Computed values

InGaB2N4 (Amm2) was studied in MACE-MPA-0 (machine-learned potential) (remark: without LO-TO splitting), where its top optical phonon equals 894 cm⁻¹. Within DFT (PBE), VRe4 (Fmmm, orthorhombic) (remark: without LO-TO splitting) is found to have a top optical phonon of 273 cm⁻¹. ReMoO6 (P4mm, tetragonal) was studied in vdW-DF2 (remark: without LO-TO splitting), where its top optical phonon equals 878 cm⁻¹. Within DFT-LDA, Sn3SSe2 (P-3m1, trigonal) (remark: without LO-TO splitting) is found to have a top optical phonon of 202 cm⁻¹. Within PET-OMat-S (machine-learned potential), PdCo3 (Pmmm, orthorhombic) (remark: without LO-TO splitting) is found to have a top optical phonon of 243 cm⁻¹. Within DFT (PBEsol), tetragonal PbTiO3 (P4mm) (remark: without LO-TO splitting) is found to have a top optical phonon of 654 cm⁻¹. When it is measured, the highest zone-centre phonon is 626.8 cm⁻¹ (tetragonal perovskite, ceramic, 300 K, unpolarised Raman). Within PET-MAD-S 1.6 (machine-learned potential), MoAg (Cmmm, orthorhombic) (+0.75% shear deformation between [010] and [100]) (remark: without LO-TO splitting) is found to have a top optical phonon of 183 cm⁻¹. TiO2-B was studied in GFN1-xTB (tight binding) (remark: without LO-TO splitting), where its top optical phonon equals 740 cm⁻¹. Measurements on TiO2 (C2/m) find a highest zone-centre phonon of 857 cm⁻¹ (nanostructure, Raman spectroscopy). Ca6SnSiN2 (Fm-3m, cubic) was studied in MACE-MPA-0 (machine-learned potential) (remark: without LO-TO splitting), where its top optical phonon equals 311 cm⁻¹. Within DFT (PBEsol), Mg2SeTe (R3m) (remark: without LO-TO splitting) is found to have a top optical phonon of 297 cm⁻¹. Ge3Si (R3m) (-2.25% biaxial strain in the (0001) plane, other dimensions held) was studied in DFT (PBEsol) (remark: without LO-TO splitting), where its top optical phonon equals 414 cm⁻¹. InGaAsSb (R3m, rhombohedral) was studied in MACE-MPA-0 (machine-learned potential) (remark: without LO-TO splitting), where its top optical phonon equals 225 cm⁻¹. ScIn2GaO6 (R3, rhombohedral) was studied in DFT (PBEsol) (remark: without LO-TO splitting), where its top optical phonon equals 623 cm⁻¹. Li5NCl2 (R-3m) (-0.75% uniaxial strain along [1-100]) was studied in r2SCAN meta-GGA (remark: without LO-TO splitting), where its top optical phonon equals 666 cm⁻¹. Within PBE+D4, CuAgCl2 (P-4m2, tetragonal) (remark: without LO-TO splitting) is found to have a top optical phonon of 235 cm⁻¹. Within rigid-ion Morse (force field), Sr2CaO3 (P-3m1) (+2.4% biaxial strain in the (0001) plane, other dimensions held) (remark: without LO-TO splitting) is found to have a top optical phonon of 473 cm⁻¹. Within MACE-MPA-0+D3(BJ) (machine-learned potential), AgLiCl2 (R-3m) (-1% uniaxial strain along [0001]) (remark: without LO-TO splitting) is found to have a top optical phonon of 290 cm⁻¹. VMoN2 (P-3m1, trigonal) (biaxially strained by +1.5% in the (0001) plane) was studied in DFT (PBEsol) (remark: without LO-TO splitting), where its top optical phonon equals 626 cm⁻¹. Sn2GeSi (R3m, rhombohedral) (under an applied pressure of 0.5 GPa) was studied in PET-OMAD-S (machine-learned potential) (remark: without LO-TO splitting), where its top optical phonon equals 358 cm⁻¹. InAlSb2 (P-4m2, tetragonal) (+1.5% shear deformation between [001] and [110]) was studied in DFT-LDA (remark: without LO-TO splitting), where its top optical phonon equals 312 cm⁻¹. MgZnSe2 (P4/mmm, tetragonal) was studied in DFT (PBEsol) (remark: without LO-TO splitting), where its top optical phonon equals 244 cm⁻¹. Na2ZnHfO4 (C2/m, monoclinic) was studied in DFT (PBEsol) (remark: without LO-TO splitting), where its top optical phonon equals 603 cm⁻¹. Within EAM (force field), Ni (P63/mmc) (remark: without LO-TO splitting) is found to have a top optical phonon of 316 cm⁻¹. Within MEAM (force field), B1 NbC (-2.4% biaxial strain parallel to (001), zero out-of-plane strain) (remark: without LO-TO splitting) is found to have a top optical phonon of 556 cm⁻¹. Experimentally, unstrained NbC (Fm-3m) has a zone-centre TO phonon of 17 THz (zone-centre optical mode, TO and LO not distinguished).